At the r2SCAN+rVV10 level, AlCdAgTe3 (space group #8) shows a bulk modulus B0 of 47 GPa.

According to DFT-r2SCAN, rock-salt ZrN (space group Fm-3m) has a computed energy gap of 0.00 eV. When it is measured, the band gap is 0 eV (NaCl type, a metal, no gap).

At the r2SCAN+rVV10 level, In7Pt2Nd(105) (space group #139) shows a workfunction of 4.08 eV.

At the HSE06, with r2SCAN's spin-orbit correction level, Ag2HgSiTeS3 (space group Cm) shows a computed band gap Eg in the photovoltaic cell of 1.09 eV.

According to LAK, Be2SrP2 (space group #139) has a ρ of 3.27 g cm⁻³ and a ΔE vs. competing phases of -104 meV per atom.

At the DFT-r2SCAN level, Pu3Al (space group Pm-3m) shows a maximum local magnetic moment of 5.37 μ_B, a saturation magnetization of 2.04 T, a spin polarization ratio at the Fermi energy (absolute value) of 9 % and an E(lowest non-FM order) − E(FM) of 104 meV per magnetic atom.

At the DFT-r2SCAN level, TaTi4B6 (space group #38) shows a G of 224 GPa and a Young's modulus of 514 GPa.

According to DFT-r2SCAN, Bi2ThGd (space group #166) has a G of 34 GPa and a Young's modulus of 86 GPa.

At the DFT-r2SCAN level, ZnAs (space group Pbca) shows a heat of formation of -0.20 eV per atom.

At the r2SCAN+rVV10 level, LiKSe (space group #129) shows a volume per atom of 23.9 Å³ per atom. Experimentally, it has a volume of 24.62 Å³/atom (diffraction).

At the DFT-r2SCAN level, Pd2YB(11-22) (space group #180) shows a workfunction of 3.96 eV.

At the r2SCAN+rVV10 level, a (100)-oriented surface of cadmium thiogallate (Ga2CdS4) shows a surface energy per unit area of 0.73 J m⁻².

At the DFT-PBEsol level, AlIn4Ti5 (space group #123) shows an ωp,min over all directions of 2.10 eV, a plasma frequency maximized over polarization directions of 4.41 eV, an unscreened plasma frequency along a of 4.41 eV, an intraband plasma frequency for b-axis polarisation of 4.41 eV, an ωp (E ∥ c) of 2.10 eV and an rms Fermi velocity of 3.28 10⁵ m/s.

According to DFT-HSE06, Sn2Cd2As3P (space group #5) has a magnetization M of 0.00 μB/atom.

At the DFT-r2SCAN level, Ni5Al6 (space group Immm) shows a computed energy gap of 0.00 eV.

According to r2SCAN+U, VZn2O4 (space group #74) has a bulk modulus B0 of 182 GPa.

According to DFT-r2SCAN, NbLaNaKO5 (space group #129) has a ρ of 4.47 g cm⁻³, a ΔE vs. competing phases of -23 meV per atom and a cohesive energy of 5.87 eV per atom.

According to DFT-HSE06, Na3AsS4 (space group #217) has a computed energy gap of 2.64 eV.

According to DFT-HSE06, MgBaF4 (space group #63) has a computed energy gap of 9.54 eV. Experiment gives MgBaF4 (Cmc21) an optical gap of 9.5 eV (absorption onset from transmission and excitation spectra).

At the DFT-r2SCAN level, OsGa3 (space group P42/mnm) shows a ρ of 9.29 g cm⁻³, a ΔE vs. competing phases of -146 meV per atom and a cohesive energy of 4.43 eV per atom.

According to DFT-HSE06, Cd4Se3S (space group #31) has a computed minimum direct band gap of 1.68 eV.

At the PBEsol+DMFT at 600 K level, inverse spinel Fe2NiO4 (space group #74) shows a magnetic-ion contribution to the states at the poorer edge of the DMFT gap (0 if there is no gap or a wide band sets it) of 35 %.

According to DFT-HSE06, AlGaInSb3 (space group #44) has a computed energy gap of 0.95 eV.

According to r2SCAN+rVV10, Li2C6H4O8S2·4H2O (space group #2) has a magnetization M of 0.00 μB/atom.